Simulation summary

GGA-PBE predicts that LiAu2 in #164 (biaxial ε∥ = +1.2%, (0001) plane) has an electronic DOS in a window of about ±0.2 eV centered on the Fermi energy of 0.255 states/eV per atom and an average band velocity magnitude at EF of 11.87 10⁵ m/s. PBE+D3(BJ) gives Ga3PAs2 in P3m1 a bulk elastic modulus of 75 GPa. GGA-PBEsol gives Pt2Bi2Te5 in #164 an electronic DOS in a window of about ±0.2 eV centered on the Fermi energy of 0.518 states/eV per atom. GGA-PBEsol predicts that AgCuAl in #156 has an elastic constant C13 of 79.43 GPa, an elastic constant C33 of 218.7 GPa, an elastic constant C44 of 36.52 GPa, a Hill-averaged Poisson ratio of 0.353, a longitudinal sound velocity vl (polycrystalline) of 4.789 km s⁻¹ and a polycrystalline shear wave velocity of 2.283 km s⁻¹. GGA-PBEsol gives ordered ZnSi0.5Ge0.5N2 in #7 (biaxial ε∥ = -2%, (001) plane) (remark: doubtful) a hole effective mass (harmonic mean over directions) of 0.805 mₑ. r²SCAN gives PbBiSbTe4 in #119 a ΔEf of -0.16 eV per atom. GGA-PBE gives Cs2PbSnBr5Cl in #38 (remark: doubtful: it includes the strain energy of another functional's geometry) a ΔEf of -1.38 eV per atom. PET-OMAD-S (machine-learned potential) predicts that HfZr3O8 in Amm2 (+1.5% uniaxial strain along [100], other dimensions held) has a strain energy of 2.761 meV atom⁻¹ and a uniaxial stress σ (positive in tension) of 5.295 GPa. GGA-PBE gives TmFe4B in #191 a ΔEf of -0.26 eV per atom. GGA-PBEsol gives Hf3GeO8 in #215 (biaxial ε∥ = +2%, (111) plane) a calculated minimum direct band gap of 4.266 eV. TPSS predicts that TiSi in #65 (+1.6% uniaxial deformation along [001]) has an electronic DOS in a window of about ±0.2 eV centered on the Fermi energy of 0.550 states/eV per atom. EAM (force field) gives gamma-TiAl in P4/mmm (remark: without LO-TO splitting) an ω_max(Γ) of 288 cm^-1. revPBE predicts that WTi3Se2Te6 in #156 has a calculated VBM–CBM gap of 0.00 eV. GGA-PBEsol gives Ti5SiN8 in F-43m (+1% biaxial strain in the (001) plane) an average electron effective mass of 0.24 mₑ. GGA-PBE gives ordered Sc0.5Al0.5N in #156 (biaxial ε∥ = +1.5%, (0001) plane) a static dielectric constant ε0 of 12.4. PBE+D3 gives In5GaAs2P4 in #1 a calculated minimum direct band gap of 0.443 eV. PET-OMat-S (machine-learned potential) gives ordered Ge0.1Si0.9 in #160 an elastic constant C44 of 52.89 GPa, a Hill-averaged Poisson ratio of 0.216, an empirical Vickers hardness estimate of 8.896 GPa, a longitudinal sound velocity vl (polycrystalline) of 7.894 km s⁻¹, a polycrystalline shear wave velocity of 4.751 km s⁻¹ and an elastic Debye temperature θD of 569.7 K. LDA gives GaBAsSb in #25 a bulk elastic modulus of 85 GPa. GGA-PBEsol gives Ni3Sn2Bi2 in C2/m an average volume per atom of 18.9 Å³ per atom. r²SCAN+D3(BJ)-ATM gives ordered AlTa0.5Nb0.5O4 in #8 (biaxial ε∥ = +3.6%, (001) plane) (remark: doubtful) a hole effective mass (harmonic mean over directions) of 3.727 mₑ. LAK predicts that Nb in #229 (16 GPa) has an average volume per atom of 17.8 Å³ per atom. Experiment gives Nb (Im-3m) at ambient pressure a volume of 17.98 Å³/atom (diffraction). GGA-PBEsol predicts that LiFeAs in #129 (+1.5% uniaxial deformation along [001]) has an average volume per atom of 14.4 Å³ per atom. In the lab, unstrained LiFeAs (P4/nmm) shows a volume of 14.94 Å³/atom (100 K, diffraction). GGA-PBEsol gives zinc-blende Sn0.5Si0.5 an average volume per atom of 26.9 Å³ per atom. PET-OMat-S (machine-learned potential) gives ordered In0.5Ga0.25Al0.25P in #115 (biaxial ε∥ = -1%, (001) plane) a strain energy of 1.549 meV atom⁻¹ and an avg. in-plane stress (+ = tension) of -1.067 GPa. rSCAN predicts that rock-salt ScN in Fm-3m (at 20 GPa) has an average volume per atom of 10.5 Å³ per atom. In the lab, ScN (Fm-3m) at ambient pressure shows a volume of 11.46 Å³/atom (diffraction). PBE+D3(BJ) predicts that WSSe in #164 (P-3m1 site ordering, fraction of unlike pairs = 0%) has a ΔEf of -0.74 eV per atom. GGA-PBEsol gives anti-Ruddlesden-Popper Ca4Sb2O a VRH shear modulus G of 35.30 GPa, a Young's modulus (Voigt–Reuss–Hill average) of 86.81 GPa, an elastic constant C11 of 110.9 GPa, an elastic constant C12 of 26.08 GPa and an elastic constant C13 of 28.39 GPa. GFN1-xTB (tight binding) predicts that Nb2S5 in I4/mmm has an average volume per atom of 32.6 Å³ per atom. GGA-PBE predicts that 4H-SiC (10 GPa) has an average volume per atom of 10.1 Å³ per atom. In experiments on SiC (R3m) at ambient pressure, the volume is 10.36 Å³/atom (diffraction). LDA gives Sc2In3BN6 in #8 (remark: doubtful: it includes the strain energy of another functional's geometry) a ΔEf of -0.72 eV per atom. GGA-PBEsol gives CoGe2 in #64 an average volume per atom of 14.1 Å³ per atom. r²SCAN gives In8P3As5 in Pm (Pm order with 50% unlike pairs) an E_rel (reference: Pm ordering, 46% unlike pairs) of -1.568 meV atom⁻¹.